DFT results

At the r2SCAN level, KRb2TeF (P4/mmm) (remark: without LO-TO splitting) shows an ω_max(Γ) of 206 cm^-1.
According to vdW-DF-C09, Hf3Mn2Pd (P4/mmm) has a formation energy from the elements of -0.38 eV per atom.
According to HSE12s, SrMgCu2Ag2 (P-3m1) has an average DOS within approximately ±0.2 eV of the Fermi level of 0.333 states/eV per atom.
At the HSE06 level, BaCaS2 (R-3m) shows an atomic volume of 27.8 A^3/atom.
At the HSE06 level, TiMoCN (P4mm) shows an atomic volume of 9.8 A^3/atom.
At the GW (G0W0 from HSE06) level, AlAs (ε_biax = +0.75% in the (110) plane) shows a theoretical electronic band gap of 2.29 eV. Measurements on unstrained AlAs (F-43m) find a band gap of 2.16 eV.
According to PBEsol, CdInAlTe4 (I-4) (remark: without LO-TO splitting) has an ω_max(Γ) of 311 cm^-1.
At the DSH level, KCaBi (P4/nmm) shows a theoretical electronic band gap of 1.76 eV.
At the BEEF-vdW level, β-KrF2 (remark: without LO-TO splitting) shows an ω_max(Γ) of 497 cm^-1.
At the HSE06 level, HfZr5C3N3 (P3m1) shows an average DOS within approximately ±0.4 eV of the Fermi level of 0.189 states/eV per atom.
At the PET-MAD-S 1.6 (machine-learned potential) level, AgLaPtAu (R3m) shows an atomic volume of 22.3 A^3/atom.
At the r2SCAN level, Na2YLiI5Br (P1) shows an atomic volume of 37.1 A^3/atom.